Calculated properties

DFT-r2SCAN gives tetragonal Rh2ZnIn (P4/mmm) ((110) plane strained biaxially by -1%) a frequency of the lowest Γ-point optical mode (negative values denote imaginary frequencies) of 129.7 cm⁻¹.
DFT-PBEsol gives SrPbO2 (Pmmn) a frequency of the lowest Γ-point optical mode (negative values denote imaginary frequencies) of 23.48 cm⁻¹, an ε∞ (isotropic average) of 5.221 and a directionally averaged long-wavelength refractive index of 2.285.
PET-OMat-S (machine-learned potential) gives Fe2Si (P-3m1) a frequency of the lowest Γ-point optical mode (negative values denote imaginary frequencies) of 219.0 cm⁻¹.
MACE-MPA-0 (machine-learned potential) predicts that tetragonal MgY2Rh (P4/mmm) has a frequency of the lowest Γ-point optical mode (negative values denote imaginary frequencies) of 76.73 cm⁻¹.
DFT-r2SCAN gives monoclinic MgPbSn4Se6 (P2/m) (+2.4% shear deformation between [001] and [010]) a frequency of the lowest Γ-point optical mode (negative values denote imaginary frequencies) of -59.00 cm⁻¹.
PET-OMAD-S (machine-learned potential) gives ScGe (Cmcm) a frequency of the lowest Γ-point optical mode (negative values denote imaginary frequencies) of 108.0 cm⁻¹.
PET-OMat-S (machine-learned potential) gives ScAgNiSn (F-43m) a frequency of the lowest Γ-point optical mode (negative values denote imaginary frequencies) of 87.20 cm⁻¹.
PET-OMat-S (machine-learned potential) gives orthorhombic MoNi3 (Pmmm) (lattice fixed to that of MoPt3) a frequency of the lowest Γ-point optical mode (negative values denote imaginary frequencies) of -68.65 cm⁻¹.
DFT-PBEsol predicts that tetragonal CaLaRu2Sn2 (P4mm) ((001) plane strained biaxially by +4.5%) has a frequency of the lowest Γ-point optical mode (negative values denote imaginary frequencies) of 67.10 cm⁻¹.
DFT-PBEsol predicts that rhombohedral RbYS2 (R-3m) has a frequency of the lowest Γ-point optical mode (negative values denote imaginary frequencies) of 77.85 cm⁻¹, an ε∞ (isotropic average) of 5.013, a directionally averaged long-wavelength refractive index of 2.239 and a birefringence n∥ − n⊥ relative to the optic axis of -0.248.
DFT-PBEsol predicts that AuAlS2 (P42/m) has a frequency of the lowest Γ-point optical mode (negative values denote imaginary frequencies) of 49.17 cm⁻¹, an ε∞ (isotropic average) of 4.900, a directionally averaged long-wavelength refractive index of 2.213 and a birefringence n∥ − n⊥ relative to the optic axis of 0.051.
DFT-r2SCAN gives zircon-type hafnium silicate a frequency of the lowest Γ-point optical mode (negative values denote imaginary frequencies) of 147.1 cm⁻¹, an average lattice thermal conductivity at 300 K of 20.17 W/mK, a κL perpendicular to c at 300 K of 19.54 W/mK, a lattice thermal conductivity in the c direction at 300 K of 21.43 W/mK and an orientation-averaged phonon thermal conductivity at 300 K for isotopically pure material of 20.31 W/mK. Measurements on HfSiO4 (I41/amd) find a thermal conductivity of 13.3 W/(m K) (polycrystal, 97.6% dense, 303 K, laser flash and hot disk).